Computed values

When hexagonal ordered NbSe0.75S0.25 in P-6m2, No. 187 (at p = 15 GPa) is calculated with HSE06 hybrid DFT (remark: doubtful: the average over energy may be far from the value at the Fermi level itself, and can even change the other way), the average DOS within approximately ±0.2 eV of the Fermi level is 0.397 states/eV per atom. We ran DFT-LDA on δ′-NbN in P63/mmc (+1% biaxial strain in the (11-20) plane, other dimensions held) and found that its average DOS within approximately ±0.2 eV of the Fermi level is 0.204 states/eV per atom, its ⟨vF⟩ is 4.694 10⁵ m/s, its elastic strain energy is 4.914 meV/atom and its average in-plane stress (tensile positive) is 8.286 GPa. When CrB-type YSi (-4.5% strain applied along the [010] axis) is calculated with DFT-LDA, the average DOS within approximately ±0.2 eV of the Fermi level is 0.514 states/eV per atom, the ⟨vF⟩ is 4.418 10⁵ m/s, the elastic strain energy is 31.25 meV/atom and the σ (uniaxial, tension positive) is -11.13 GPa. When tetragonal As2 Si2 Ta1 Ti1 in P4mm, No. 99 is calculated with optB88-vdW, the average DOS within approximately ±0.2 eV of the Fermi level is 0.289 states/eV per atom. We ran HSE12 on monoclinic Bi2 Hg1 In1 P2 in Pm, No. 6 (lattice parameters set to InHgBi2As2 values) and found that its average DOS within approximately ±0.2 eV of the Fermi level is 0.336 states/eV per atom. We ran r2SCAN meta-GGA on hcp Co in P63/mmc, No. 194 (under +3% shear between [1-100] and [0001]) and found that its average DOS within approximately ±0.2 eV of the Fermi level is 0.782 states/eV per atom, its ⟨vF⟩ is 3.588 10⁵ m/s, its spin polarization around the Fermi energy is -68.25 %, its maximum atom-resolved spin moment is 1.825 μ_B, its elastic strain energy is 2.482 meV/atom and its shear stress σs is 2.600 GPa. As measured, unstrained Co (P63/mmc) has an ordered moment of 1.71 μB (powder, for Co). When orthorhombic Cu1 Pb2 S3 in Immm, No. 71 is calculated with DFT-LDA, the average DOS within approximately ±0.2 eV of the Fermi level is 0.187 states/eV per atom. We ran r2SCAN meta-GGA on monoclinic Cu1 Nb4 in C2/m, No. 12 and found that its average DOS within approximately ±0.2 eV of the Fermi level is 0.959 states/eV per atom. When cubic Ni4 Sc1 Ti1 in F-43m, No. 216 is calculated with LDA+SOC, the average DOS within approximately ±0.2 eV of the Fermi level is 0.966 states/eV per atom. We ran GGA-PBEsol on tetragonal C1 Ge2 Pb2 Sn1 in I-4m2, No. 119 and found that its average DOS within approximately ±0.2 eV of the Fermi level is 0.293 states/eV per atom. We ran r2SCAN meta-GGA on rhombohedral Ca1 P1 Y2 in R-3m, No. 166 and found that its average DOS within approximately ±0.2 eV of the Fermi level is 0.923 states/eV per atom, its ⟨vF⟩ is 2.339 10⁵ m/s, its free-carrier plasma energy averaged over all directions is 2.353 eV, its free-carrier plasma energy in the ab plane is 2.673 eV, its ωp ∥ c is 1.523 eV and its direction-averaged ρλ is 26.03 10⁻¹⁶ Ω m². We ran PBEsol+D3(BJ) on tetragonal Ga1 Ge2 Sb1 in I-42d, No. 122 (at p = 3 GPa) and found that its average DOS within approximately ±0.2 eV of the Fermi level is 0.028 states/eV per atom. When Zr4CN in Cmmm (+1% biaxial strain in the (010) plane) is calculated with HSEsol, the average DOS within approximately ±0.2 eV of the Fermi level is 0.433 states/eV per atom, the elastic strain energy is 4.153 meV/atom and the average in-plane stress (tensile positive) is 4.010 GPa. When body-centered cubic Na is calculated with rVV10, the average DOS within approximately ±0.2 eV of the Fermi level is 0.441 states/eV per atom, the ⟨vF⟩ is 10.91 10⁵ m/s, the free-carrier plasma energy averaged over all directions is 6.195 eV and the direction-averaged ρλ is 13.49 10⁻¹⁶ Ω m². In the lab, Na (Im-3m) shows a plasma energy of 5.7 eV (Drude fit to optical data). When tetragonal Cd1 Ir1 Rh1 Ti1 in I-4m2, No. 119 (lattice parameters set to TiIrRhIn values) is calculated with vdW-DF3-opt2, the average DOS within approximately ±0.2 eV of the Fermi level is 0.462 states/eV per atom and the ⟨vF⟩ is 5.390 10⁵ m/s. We ran HSE06+D3(BJ) on trigonal Hf1 Pb1 Se3 Te1 in P3m1, No. 156 (under biaxial strain of +2.4% in the (0001) plane, other dimensions fixed) and found that its average DOS within approximately ±0.2 eV of the Fermi level is 0.086 states/eV per atom, its elastic strain energy is 11.35 meV/atom and its average in-plane stress (tensile positive) is 2.725 GPa.